DFT results

Formula	Symmetry	Case	Theory	Remark	Highest optical phonon frequency at Γ [cm⁻¹]	measured
ordered Sn0.125Si0.375Ge0.5	No. 25	under biaxial strain of +1% in the (001) plane	PBE	without LO-TO splitting	384	-
B2 RhY	-	external pressure of 4 GPa	PW91	without LO-TO splitting	149	-
NbTl3Se4	No. 217	with the lattice vectors of Tl3VSe4	PBE	without LO-TO splitting	306	-
PtNiCoFe	No. 123	-	MACE-MPA-0 (machine-learned potential)	without LO-TO splitting	239	-
PtWSe2Te2	No. 10	-	optB88-vdW	without LO-TO splitting	208	-
CuSrN	No. 194	-	MACE-MPA-0 (machine-learned potential)	without LO-TO splitting	211	-
BaLi2	P6/mmm	-	PBE	without LO-TO splitting	281	-
HfCa3CAs2	No. 187	-	MACE-MPA-0 (machine-learned potential)	without LO-TO splitting	474	-
Ruddlesden-Popper Sr2TiO4	I4/mmm	-2% biaxial strain in the (110) plane	PBE	without LO-TO splitting	573	unstrained Sr2TiO4 (I4/mmm): highest zone-centre phonon = 578 cm⁻¹ (powder, Raman)
ReW2O9	No. 65	-	PET-OMAD-S (machine-learned potential)	without LO-TO splitting	931	-
ScAuO2	No. 166	-	PET-OMAD-S (machine-learned potential)	without LO-TO splitting	652	-
Co2PdSi6	P-3m1	-	PET-OMat-S (machine-learned potential)	without LO-TO splitting	368	-